MACE-MPA-0 (machine-learned potential) predicts that intermetallic In<sub>4</sub>Sn<sub>3</sub>Pb (space group I-42m) has an average volume per atom of 28.7 Å3/atom.
GGA-PBE gives the tungsten molybdenum sulfide W<sub>2</sub>MoS<sub>6</sub> (space group Cm) a computed band-gap energy of 0.84 eV.
RPBE gives Si<sub>i</sub><sup>0</sup> in ordered Ge<sub>0.25</sub>Si<sub>0.75</sub> (space group Pmm2) (+1% equibiaxial strain in (100) ∥ cubic {110}, supercell size: 32 atoms, μ at the Si-rich limit) (remark: doubtful: it includes the strain energy of another functional's geometry) an E<sub>f</sub> of 4.10 eV.
EAM (force field) gives intermetallic TiMoAl<sub>4</sub> (space group C2/m) (remark: doubtful: it relaxed to a cell whose proportions differ from the given one's by over 8%) a bulk modulus B of 56 GPa.
GGA-PBE gives the (101) surface of AgO (space group P42/mmc) (8.3 Å film) a density of electronic states g(E) within roughly 0.2 eV on either side of the Fermi level of 0.574 states/eV per atom.
GGA-PBE predicts that dinickel germanide(10-10) surface (space group P6<sub>3</sub>/mmc) (film 7.0 angstroms in thickness) has a computed band-gap energy of 0.00 eV.
GGA-PBEsol gives palladium monosilicide (space group Pmmn) a density of electronic states g(E) within roughly 0.2 eV on either side of the Fermi level of 0.247 states/eV per atom and a mean Fermi speed of 7.270 10⁵ m/s.
GGA-PBEsol gives Sn<sub>P</sub> in β-chromium orthophosphate (Sn doping level: 25%) (remark: not the ground state) a net spin magnetization integrated over the cell of 11 Bohr magnetons and a maximum local spin moment of 2.722 Bohr magnetons.
GGA-PBEsol predicts that a neutral Cu interstitial in WO3 (space group Pm-3m) (32-atom cell) (remark: doubtful) has a net spin magnetization integrated over the cell of 0.301 Bohr magnetons and a maximum local spin moment of 0.082 Bohr magnetons.
SevenNet-0 (machine-learned potential) gives Lu<sub>Ta</sub><sup>0</sup> (site 1 of 2) in yttrium lutetium tantalum oxide YLuTa<sub>2</sub>O<sub>8</sub> (space group C2) (24-atom cell, chemical potentials of the pure elements) an E<sub>f</sub> of 3.52 eV.
r²SCAN+D3(BJ) predicts that WAsI (space group Pm) has an average volume per atom of 23.6 Å3/atom.
GGA-PBE predicts that ordered Hg<sub>0.125</sub>Zn<sub>0.875</sub>Se (space group Pm) has a computed band-gap energy of 0.64 eV.
r²SCAN predicts that the (0 1 0) surface plane of palladium nickel silicide PdNiSi<sub>2</sub> (space group Pmn2<sub>1</sub>) (film 16.1 angstroms in thickness) has a density of electronic states g(E) within roughly 0.2 eV on either side of the Fermi level of 0.385 states/eV per atom.
PET-OMAD-S (machine-learned potential) gives indium monobismuthide(1 0 0) surface (space group P4/nmm) (film 12.4 angstroms in thickness) a surface energy per unit area of 0.43 J/m^2.
GGA-PBEsol gives ordered Mg<sub>0.5</sub>Zn<sub>0.5</sub>Se(11-20) surface (space group R3m) (film 12.2 angstroms in thickness) a computed minimum direct band gap of 2.080 eV.
PBE0@PBE predicts that ordered Sb<sub>2</sub>Se<sub>1.5</sub>Te<sub>1.5</sub> (space group C2/m) (remark: doubtful: the gap is so narrow that the bands may be crossed or inverted) has a computed band-gap energy of 0.09 eV. Experimentally, Sb2Se1.5Te1.5 (alloy) has an optical gap of 0.09 eV (optical properties).
GGA-PBEsol predicts that the (010) surface of ZrCoH3 (space group Cmcm) (20.6 Å film) has a surface energy per unit area of 2.53 J/m^2.
DFT-LDA predicts that V<sub>Ni</sub><sup>0</sup> in half-Heusler titanium nickel stannide (space group F-43m) (24-site supercell) has a computed highest occupied to lowest unoccupied eigenvalue gap of 0.170 eV and a computed maximum gap around the Fermi energy of 0.221 eV.
r²SCAN gives the (11-20) surface of InAlPSb (space group R3m) (4.3 Å film) a mean nearest-neighbour distance of 2.433 Å, a film thickness t from the outermost nuclear positions of 2.894 Å and a shortest interatomic contact of 2.313 Å.
HSE predicts that beta-H<sub>2</sub>NiO<sub>2</sub> has a maximum local spin moment of 1.728 Bohr magnetons. When H2NiO2 (P-3m1) is measured, the ordered moment is 2 μB (beta, brucite type, powder, for Ni, neutron diffraction).
PBE+D3(BJ) gives a freestanding sheet of aurous iodide (space group P4<sub>2</sub>/ncm) (1L) a mean nearest-neighbour distance of 2.668 Å, a thickness t measured between outermost atomic centres of 4.457 Å, a lattice constant a of 5.870 Å and a unit cell dimension b of 6.131 Å.
DFT-LDA gives a freestanding sheet of ordered Sn<sub>0.5</sub>Ge<sub>0.5</sub>Bi<sub>2</sub>S<sub>4</sub> (space group C2/m) (2-layer slab) a computed band-gap energy of 0.57 eV.
GGA-PBE predicts that ScAl5N6 (space group P31m) has a static dielectric constant κ of 10.1.
GGA-PBEsol gives the (11-20) surface of Sn2SiGe3 (space group P3m1) (8.4 Å film, hydrogen-capped) a surface energy referenced to the bulk and molecular H<sub>2</sub> of 0.299 J/m^2.